First-principles data

At the r2SCAN meta-GGA level, Br1 Na1 O6 Pd1 [P312] (remark: without LO-TO splitting) shows a highest zone-center phonon frequency of 669 cm-1.

According to MACE-MPA-0 (machine-learned potential), RhPt [P4/nmm] (remark: without LO-TO splitting) has a highest zone-center phonon frequency of 205 cm-1.

According to PET-OMat-S+D3(BJ) (machine-learned potential), Ba2 Cl2 Mg1 S2 [I4/mmm] (remark: without LO-TO splitting) has a highest zone-center phonon frequency of 386 cm-1.

According to DFT (PBEsol), zinc-blende InSb [F-43m] (+1.2% uniaxial strain along [110]) (remark: without LO-TO splitting) has a highest zone-center phonon frequency of 175 cm-1. Experimentally, unstrained InSb (F-43m) has a highest zone-centre phonon of 184.8 cm⁻¹.

At the SevenNet-0 (machine-learned potential) level, C2 Ta3 Ti1 [P3m1] (remark: without LO-TO splitting) shows a highest zone-center phonon frequency of 609 cm-1.

According to PET-OMAD-S (machine-learned potential), Al3 As1 P2 [P3m1] (remark: without LO-TO splitting) has a highest zone-center phonon frequency of 429 cm-1.

At the SevenNet-l3i5 (machine-learned potential) level, Co1 Ge2 Ni1 Si2 [R3m] (remark: without LO-TO splitting) shows a highest zone-center phonon frequency of 359 cm-1.

According to DFT-LDA, ordered Cd0.5Hg0.5Te [R3m] (remark: without LO-TO splitting) has a highest zone-center phonon frequency of 165 cm-1.

According to DFT (PBEsol), Cd4 S1 Se4 Sn1 [R3m] (remark: without LO-TO splitting) has a highest zone-center phonon frequency of 215 cm-1.

According to r2SCAN meta-GGA, Ag4 Co1 Ni1 [P4/mmm] (using the CoNiCu4 cell parameters) (remark: without LO-TO splitting) has a highest zone-center phonon frequency of 383 cm-1.

At the DFT (PBEsol) level, Hf2 Ir1 Pd1 [Fm-3m] (remark: without LO-TO splitting) shows a highest zone-center phonon frequency of 142 cm-1.

According to DFT (PBEsol), B2PAs [Pmc21] (remark: without LO-TO splitting) has a highest zone-center phonon frequency of 769 cm-1.

According to HISS, ordered FrNaTe0.75Se0.25 [I4mm] ([110] axis strained by +3%, remaining dimensions unchanged) (remark: without LO-TO splitting) has a highest zone-center phonon frequency of 180 cm-1.

According to r2SCAN meta-GGA, orthorhombic BaTiO3 (under +1.12% shear between [100] and [001]) (remark: without LO-TO splitting) has a highest zone-center phonon frequency of 549 cm-1. Experiment gives unstrained BaTiO3 (Amm2) a highest zone-centre phonon of 532 cm⁻¹ (Raman scattering).

According to DFT (PBEsol), F1 Li3 Se1 [Pm-3m] (remark: without LO-TO splitting) has a highest zone-center phonon frequency of 429 cm-1.

According to Stillinger-Weber (force field), ordered Hg0.2Zn0.8Se0.2Te0.8 [R3m] (remark: without LO-TO splitting) has a highest zone-center phonon frequency of 301 cm-1.